Cu3Mo2O8(OH)2 (P-1): calculated and measured properties

Volume
- calculated, r2SCAN meta-GGA: 12.19 Å³/atom
- calculated, r²SCAN+U: 12.23 Å³/atom
- measured: 12.19 Å³/atom (296 K, diffraction)